At the rev-vdW-DF2 level, a sheet of Bi2Te3 (R-3m) (3 layers) shows a calculated smallest direct gap of 0.446 eV. In the lab, bulk Bi2Te3 (R-3m) shows a smallest direct gap of 0.18 eV.
At the r²SCAN level, Si$_{P}$ (q = 0) (site 1 of 3) in a sheet of silicon phosphide (SiP) (36-atom supercell) (remark: doubtful) shows an E$_{vac}$ − E$_{VBM}$ of 5.9 eV.
According to r²SCAN, Sb$_{Sn}$ in MoSn$_3$S$_8$ (R$\bar{3}$m, rhombohedral) (site fraction 1/6) has a ΔE$_{sub}$ of 0.3 eV.
According to GGA-PBE, a (110)-oriented 3C-gallium phosphide surface (17.3-Å-thick slab) (remark: doubtful: it includes the strain energy of another functional's geometry) has a surface energy γ of 0.7 J m⁻². As measured, it has a surface energy of 1.9 J/m² (zinc-blende, (110) face).
At the GGA-PBE level, RhNiAl2 (P4/mmm) shows a near-Fermi-level density of states (DOS, window half-width ≈ 0.2 eV) of 0.438 states/eV per atom and a mean magnitude of the group velocity on the Fermi surface of 4.500 10⁵ m/s.
At the r²SCAN level, Ge substituting for P (site 4 of 4) in Cu4SnP10 (R3m) (5% Ge) shows a cell length a of 7.283 Å, a cell parameter along the c axis of 17.82 Å, a ⟨d⟩ from the doped site to its 3 NNs of 2.336 Å and an atomic volume change ΔΩ/Ω$_0$ of 0.825 %.
According to HSE06, a (110)-oriented half-Heusler YAuSn surface (11.7-Å-thick slab) has a calculated energy gap of 0.0 eV.
At the GGA-PBEsol level, the (0001) surface of Li2MnO2 (P-3m1) (20.9 Å film) shows an E$_{vac}$ − E$_{VBM}$ of 1.7 eV.
At the PET-MAD-S 1.6 (machine-learned potential) level, Si$_4$C$_3$Sn (P3m1, trigonal) shows a bulk modulus B$_0$ of 146 GPa.
At the PET-OMat-S+D3(BJ) (machine-learned potential) level, Sn$_{In}$ in InGa$_3$Se$_2$S$_2$ (P3m1, trigonal) (site fraction 1/4) shows a ΔE$_{sub}$ of 0.7 eV.
At the GGA-PBE level, a (010)-oriented NbPt$_2$ surface (Immm, orthorhombic) (5.9-Å-thick slab) (remark: doubtful: it includes the strain energy of another functional's geometry) shows a surface energy γ of 2.8 J m⁻².
According to GGA-PBE, Ru substituting for Pd (next to 12 Pd) in PtPd2 (P-3m1) (1 in 16) (remark: doubtful) has a near-Fermi-level density of states (DOS, window half-width ≈ 0.4 eV) of 1.565 states/eV per atom.
At the GGA-PBEsol level, InGaAlPAs$_2$ (Pm, monoclinic) shows an enthalpy of formation of -0.3 eV/atom.
According to SevenNet-0 (machine-learned potential), ZrHf2SiO8 (Pmmm) has an average volume per atom of 12 Å3/atom.
According to WC, FeIrCo$_{12}$ (R$\bar{3}$, rhombohedral) (remark: doubtful: it includes the strain energy of another functional's geometry) has an energy of mixing ΔE$_{mix}$ (reference states: IrCo$_6$ and FeCo$_6$, both in space group R$\bar{3}$) of -0.027 meV per atom.
According to PBE+D3(BJ), TaSSe (P3m1) (remark: doubtful) has a near-Fermi-level density of states (DOS, window half-width ≈ 0.4 eV) of 0.635 states/eV per atom.
According to r²SCAN, Vac$_{K}$ (q = 0) in perovskite potassium nickel trifluoride (40-atom supercell) has a mean outward relaxation of the nearest neighbours around the defect of 0.068 Å and a displacement d$_{max}$ of the most displaced host atom of 0.068 Å.
According to GGA-PBE, Li$_{i}$ (q = 0) in SnGeSi$_{10}$ (P1, triclinic) (24-atom supercell) has a displacement d$_{max}$ of the most displaced host atom of 0.097 Å.
According to GGA-PBEsol, a (100)-oriented CoCuAl$_2$ surface (Pmn2$_1$, orthorhombic) (8.3-Å-thick slab) has a near-Fermi-level density of states (DOS, window half-width ≈ 0.2 eV) of 0.376 states/eV per atom.
At the GGA-PBE level, NbLi (Pm-3m) shows an average volume per atom of 15 Å3/atom.
At the GGA-PBEsol level, a (110)-oriented TaRe$_2$ surface (I4/mmm, tetragonal) (4.5-Å-thick slab) shows a work function Φ of 4.6 eV.
According to rev-vdW-DF2, a two-dimensional crystal of AgPb$_4$O$_4$Cl (P4/n, tetragonal) (thickness of 2 layers) has a cleavage energy of 0.5 J m⁻².
At the r²SCAN level, a (11$\bar{2}$0)-oriented Sn$_2$SbBr surface (P$\bar{6}$m2, hexagonal) (4.3-Å-thick slab) shows an E$_{vac}$ − E$_{VBM}$ of 4.7 eV.
According to GGA-PBE, Sn$_{Cu}$ (q = 0) in AuCuSnBi (P3m1, trigonal) (36 atoms per supercell, pure elements as reference) has a defect formation enthalpy ΔH$_f$ of 0.8 eV.
At the B3LYP level, Li$_2$PNO$_6$ (R32, rhombohedral) shows a calculated largest energy gap near the Fermi level of 4.967 eV and a calculated gap between the highest occupied and lowest unoccupied levels of 4.967 eV.
According to PW91, Li$_2$MgMn$_3$O$_8$ (R$\bar{3}$m, rhombohedral) has a maximum atom-resolved spin moment of 2.820 μ_B. In experiments on Li2MgMn3O8 (cation-ordered cubic spinel, P4332), the ordered moment is 3 μB (powder, for Mn, 1.8 K, SQUID magnetisation isotherm up to 7 T).
At the rSCAN level, ordered Ta$_{0.25}$Nb$_{0.75}$N (C2, monoclinic) shows an energy of mixing ΔE$_{mix}$ (reference states: NbN and TaN, both in space group I41md) of -2.033 meV per atom.
At the MACE-MPA-0 (machine-learned potential) level, the (001) surface of ZrGeO4 (I41/a) (5.3 Å film) shows a surface energy γ of 0.9 J m⁻².
According to SevenNet-0 (machine-learned potential), a neutral Te interstitial in wurtzite MgTe (P63mc) (36-atom cell, Mg-rich) has a defect formation enthalpy ΔH$_f$ of 3.3 eV.
At the HSEsol level, Bi3SbSe3Te3 (Cm) (remark: doubtful: it includes the strain energy of another functional's geometry) shows an energy of mixing ΔE$_{mix}$ (reference states: Sb$_4$Se$_3$Te$_3$ and Bi$_4$Se$_3$Te$_3$, both in space group C2/m) of -1.478 meV per atom.
According to GGA-PBE, the (001) surface of TiNbO4 (P21/c) (5.1 Å film) has a surface energy γ of 0.9 J m⁻².
According to LDA, a (11$\bar{2}$0)-oriented ordered Al$_{0.5}$Ga$_{0.5}$P surface (P3m1, trigonal) (5.8-Å-thick slab) has an E$_{vac}$ − E$_{CBM}$ of 4.8 eV.